| Crystal | Space group | Method | Result | experiment |
|---|---|---|---|---|
| La5Sn3I | P63/mcm | DFT-r2SCAN | Sn 5p PDOS per atom integrated over occupied states 3.0; centroid of the occupied Sn 5p PDOS (E_F = 0) -1.44 eV; I 5p PDOS per atom integrated over occupied states 4.9; centroid of the occupied I 5p PDOS (E_F = 0) -5.25 eV | - |
| ScMg2Zr4 | Cmmm | DFT-r2SCAN | Mg quadrupolar coupling constant C_Q (absolute value) 4.19 MHz; highest nuclear quadrupole resonance frequency of magnesium 1.11 MHz | - |
| La3Ru2Ge4 | C2/m, No. 12 | DFT-r2SCAN | first-neighbor distance r(Ru–Ge) 2.45 Å; first-neighbor distance r(La–Ge) 3.11 Å | - |
| Sr2MgBi2 | Cmc21, No. 36 | r²SCAN+SOC | VB spin splitting 56 meV; valence-band spin-splitting coefficient α 1.4 eV Å; spin splitting of the conduction band 5 meV; spin-splitting coefficient α for conduction electrons 0.39 eV Å | - |
| LaY2Cu6 | P6/mmm | DFT-r2SCAN | elastic stiffness constant C11 129 GPa; elastic stiffness constant C12 89.5 GPa; elastic stiffness constant C13 58.7 GPa; elastic stiffness constant C33 86.4 GPa; elastic stiffness constant C44 14.6 GPa | - |
| Ag5Zn | Cm | DFT-r2SCAN | absorptive part of the interband relative permittivity at 0.5 eV 86; absorptive part of the interband relative permittivity at 0.75 eV 49; absorptive part of the interband relative permittivity at 1 eV 22; absorptive part of the interband relative permittivity at 1.25 eV 12; absorptive part of the interband relative permittivity at 1.5 eV 10; absorptive part of the interband relative permittivity at 2 eV 5.4 | - |
| CsPdCl3 | Pm-3m, No. 221 | r²SCAN+rVV10 shifted to the HSE06 gap | n_∞ 2.99; optical dielectric constant 8.95; index of refraction n for 589 nm light 6.99; direct absorption edge (α = 1 μm⁻¹) 2.17 eV; computed offset of the absorption onset above the band gap 0.78 eV; direct absorption edge (α = 10 μm⁻¹) 2.17 eV | - |
| C6H14Bi2I8N2O4S2 | P21 | r²SCAN+rVV10 | ΔE_f -0.48 eV per atom | - |
| Rb5BiO4F2 | Amm2 | r²SCAN+rVV10 | first-neighbor distance r(Bi–O) 2.00 Å; first-neighbor distance r(Rb–O) 2.70 Å; first-neighbor distance r(Rb–F) 2.73 Å | - |
| RaPdF6 | R-3m, No. 166 | DFT-r2SCAN | Pd 4d PDOS per atom integrated over occupied states 7.5; mean energy of the filled palladium 4d states measured from the valence band edge -3.26 eV; F 2p PDOS per atom integrated over occupied states 5.6; mean energy of the filled fluorine 2p states measured from the valence band edge -2.49 eV | - |
| Mo3CrRh6 | P21/m, No. 11 | DFT-r2SCAN | ΔE_f -0.20 eV per atom | - |
| ScNbRh2Bi2 | Pmn21, No. 31 | DFT-r2SCAN | electron effective mass m_n* (density of states) 1.4 m0; effective density of states in the conduction band at 300 K 4.1e+19 cm^-3; gap to the next-higher conduction band 0.00 eV; hole effective mass 0.67 m0; hole density-of-states effective mass 1.3 m0; effective valence band density of states (300 K) 3.8e+19 cm^-3 | - |
| C14H24F4N4Ti | P-1, No. 2 | r²SCAN+rVV10 | modulus of elasticity in shear 6.2 GPa; E-modulus 16.4 GPa; Poisson ratio (ν) 0.32; density 1.59 g/cm^3; inverse volume compressibility 13.9 GPa; universal anisotropy 4.3 | - |
| BaLa5Bi6 | C2/m, No. 12 | r²SCAN+rVV10 | electronic density of states at the Fermi level N(E_F) 0.44 per eV per atom | - |
| Y2Rh3IrSi4 | P-4m2 | DFT-r2SCAN | L* (CIELAB colour) 75; colour parameter a* -2; CIELAB yellow-blue coordinate b* 3; colour coordinate C* (CIELAB) 4 | - |
| CaNiSi | P213, No. 198 | DFT-r2SCAN | cell volume per atom 18.9 Å³/atom | - |
| Cs3BaMg2Br9 | P-3m1 | r²SCAN+rVV10 | cell volume per atom 35.4 Å³/atom | - |
| C4H7CdIN2OS2 | P21/c, No. 14 | r²SCAN+rVV10 | mean Bader atomic volume of iodine 46.9 Å³ | - |
| CaMg2N2 | P-3m1 | DFT-r2SCAN | cell volume per atom 13.1 Å³/atom | - |
| Co2FeAl | P4/mmm, No. 123 | DFT-r2SCAN | ΔE_f -0.36 eV per atom | Co2FeAl (alloy, Pm-3m): formation enthalpy -90 kJ/mol, or -0.2332 eV/atom (298 K, high-temperature direct synthesis calorimetry) |
| Ti3O4 | Fmm2, No. 42 | DFT-HSE06 | maximum magnitude of the atomic-sphere moment μ(Ti) 0.82 Bohr magnetons | - |
| Y2WIr3 | P63/mmc, No. 194 | DFT-r2SCAN | unscreened free-electron (Drude) plasma energy 3.95 eV; minimum Drude plasma frequency over polarization directions 3.16 eV; lowest-energy plasmon 15.98 eV; solar absorptance at zero transmittance 43 %; daylight transmittance of a 10 nm film 18 %; width of the hyperbolic region 0.00 eV | - |
| NaLiGe4O9 | Pca21, No. 29 | DFT-r2SCAN | B/G 1.95; compressional wave velocity 6.10 km/s; S-wave velocity V_S 3.37 km/s; Debye velocity 3.75 km/s; T_D 493 K; minimum lattice thermal conductivity 1.4 W/(m K) | - |
| Ag3NbSe2S2 | Cmm2, No. 35 | r²SCAN+rVV10 | energy offset between the first and second valence bands 0.00 eV | - |
| Na2SrBe2F8 | R-3m | DFT-r2SCAN | energy offset between the first and second valence bands 0.00 eV | - |
| LaPt2CuGa | I-4m2, No. 119 | DFT-r2SCAN | La 5d PDOS per atom integrated over occupied states 2.0; centroid of the occupied La 5d PDOS (E_F = 0) -3.05 eV; La 4f PDOS per atom integrated over occupied states 0.2; centroid of the occupied La 4f PDOS (E_F = 0) -2.38 eV; Pt 5d PDOS per atom integrated over occupied states 9.0; centroid of the occupied Pt 5d PDOS (E_F = 0) -3.54 eV | - |
| Ba2Y2CuPtO8 | Pnma, No. 62 | DFT-r2SCAN | modulus of elasticity in shear 66.3 GPa; E-modulus 170 GPa; Poisson ratio (ν) 0.28; density 7.19 g/cm^3; inverse volume compressibility 131 GPa; universal anisotropy 0.14 | - |
| YTiNi | P4/nmm, No. 129 | DFT-r2SCAN | electronic density of states at the Fermi level N(E_F) 0.99 per eV per atom | - |
| C3H10Cl5Hg2N | P-1, No. 2 | r²SCAN+rVV10 | hole effective mass along a direction 11° from [111] 4.0 m0; effective hole mass along a direction 22° from the a axis 5.9 m0; hole effective mass along a direction 10° from [1−11] 15 m0 | - |
| Hf2MnIr | Fm-3m, No. 225 | DFT-r2SCAN | unscreened free-electron (Drude) plasma energy 2.74 eV; lowest-energy plasmon 14.01 eV; solar absorptance at zero transmittance 47 %; daylight transmittance of a 10 nm film 18 %; average imaginary part of the interband relative permittivity (800–2500 nm) 23 | - |
| Na2S2O6·2H2O | Pnma, No. 62 | DFT-r2SCAN | cell volume per atom 11.3 Å³/atom | - |
| NaMnAsO4 | Pnma, No. 62 | r²SCAN+U | electron effective mass along the c axis 0.42 m0; electron m* (∥ a) 0.45 m0; conduction-band effective mass along b 0.45 m0 | - |